Simulation summary

Compound	System	Theory	Result	experiment
Mn1 Pt1 S2 Se2	two-dimensional (2D) nanosheet	PBE	E$_{f}$ -0.42 eV per atom	-
fcc Co	-	PBE	density of states within about 0.2 eV of the Fermi energy 1.183 states/eV per atom; average band velocity magnitude at E$_{F}$ 3.718 10⁵ m/s; spin polarisation near the Fermi level -73.49 %; max. atomic spin moment m$_{s}$ 1.714 μB	Co (cubic close-packed (fcc), nanocrystalline, Fm-3m): ordered moment = 1.8 μB (film, 21.6 nm, for Co, 300 K, SQUID magnetometry)